DFT results

ordered BaAl1.5In0.5O4 in P3
functional: OFR2
volume: 15.7 Å^3/atom

FeCuSi in Cmcm
functional: DFT-HSE06
near-Fermi-level density of states (DOS, window half-width ≈ 0.4 eV): 0.235 states/eV per atom
maximum site-projected spin moment: 2.652 Bohr magnetons

Ta2MnCuPt12 in I4/mmm, ε_biax = -1% in the (001) plane
functional: DFT-PBEsol
near-Fermi-level density of states (DOS, window half-width ≈ 0.4 eV): 0.613 states/eV per atom
electron spin polarization in an energy window around EF: 11.91 %
maximum site-projected spin moment: 3.831 Bohr magnetons
E(ε) − E(0): 3.155 meV atom⁻¹
avg. in-plane stress (+ = tension): -3.554 GPa

Hg2Cd5S4Se3 in R3m
functional: DFT-HSE06
calculated density: 5.806 g cm⁻³
mean distance to the closest neighbouring atom: 2.585 Å
a-axis length: 4.249 Å
lattice parameter c: 72.90 Å
mean distance d_avg of the 4 nearest atoms from the Cd site: 2.604 Å

Cr5B3 in I4/mcm, at 12 GPa
functional: DFT-HSE06
calculated energy band gap: 0.00 eV
observed: Cr5B3 (I4/mcm) at ambient pressure: band gap 0 eV (metallic, no gap)

C4H10Se in P2_1, at 1 GPa
functional: rVV10
volume: 8.6 Å^3/atom

TaMo7 in P4/mmm, -1.6% uniaxial deformation along [110]
functional: EAM (force field)
E(ε) − E(0): 4.263 meV atom⁻¹
uniaxial tensile stress (negative in compression): -5.374 GPa

Pt8Pb in I4/mmm
functional: DFT (LDA)
near-Fermi-level density of states (DOS, window half-width ≈ 0.2 eV): 1.148 states/eV per atom

CaMg2Ir in Cmcm
functional: DFT-r2SCAN
a-axis length: 4.243 Å
lattice parameter b: 10.38 Å
lattice parameter c: 8.006 Å
calculated density: 5.290 g cm⁻³
mean distance to the closest neighbouring atom: 2.781 Å

Cd3Al2S5Se in R3
functional: DFT-r2SCAN
calculated energy band gap: 2.49 eV

KAgHgS2 in C2/m, ε_biax = +3% in the (010) plane
functional: B3LYP
calculated smallest valence-to-conduction band gap at the same k-point: 1.507 eV

Hf3Zr2C4N in R3m, keeping the Hf3V2C4N lattice
functional: DFT-PBEsol
mean distance to the closest neighbouring atom: 2.192 Å
mean distance d_avg of the 6 nearest atoms from the Zr site: 2.216 Å

PdIn6 in P4/mmm
functional: HSE12s+SOC
calculated energy band gap: 0.00 eV

Ti2S in P6_3/mmc, keeping the Ti2Se lattice
functional: DFT-r2SCAN
elastic constant C33: 222.3 GPa
elastic constant C44: 74.47 GPa
VRH Poisson's ratio: 0.218
polycrystalline P-wave velocity: 6.580 km s⁻¹
polycrystalline transverse sound velocity: 3.951 km s⁻¹
Debye temperature from elastic constants: 500.8 K

Y2Si2O7 in P2_1/m, +1% equibiaxial strain in (010), other strain components zero
functional: DFT-r2SCAN
me*: 0.48 m_e

C14H14N4O4 in P-1
functional: HSE06+D3(BJ)
remark: doubtful
me*: 3.57 m_e

CaSO4 in I4_1/a
functional: GW (G₀W₀@PBE)
calculated smallest valence-to-conduction band gap at the same k-point: 9.356 eV

Rb4BeAsP in R3m, keeping the Cs4BeAsP lattice
functional: DFT-HSE06
mean distance to the closest neighbouring atom: 2.941 Å
mean distance between the Rb site and its first-shell neighbors: 4.117 Å

Mn3Si in P6_3/mmc
functional: MACE-MPA-0 (machine-learned potential)
remark: not the ground state
volume: 11.0 Å^3/atom
observed: Mn3Si (Fm-3m): volume 11.67 Å³/atom (diffraction)

ordered NbAs0.5P0.5 in Cm, +1.5% uniaxial deformation along [001]
functional: DFT-r2SCAN
calculated energy band gap: 0.00 eV

La2NiLiGe4 in Amm2
functional: mBEEF
remark: doubtful: it includes the strain energy of another functional's geometry
enthalpy of formation: -0.76 eV/atom

Cu3Cd2AsO6 in C2/m
functional: DFT-HSE06
calculated smallest valence-to-conduction band gap at the same k-point: 1.641 eV

W5Te8 in C2/m, +0.75% uniaxial deformation along [001]
functional: DFT-r2SCAN
near-Fermi-level density of states (DOS, window half-width ≈ 0.4 eV): 0.529 states/eV per atom
E(ε) − E(0): 0.506 meV atom⁻¹
uniaxial tensile stress (negative in compression): 0.868 GPa

Ru3NiAl6 in Amm2
functional: PET-OMat-S (machine-learned potential)
volume: 13.6 Å^3/atom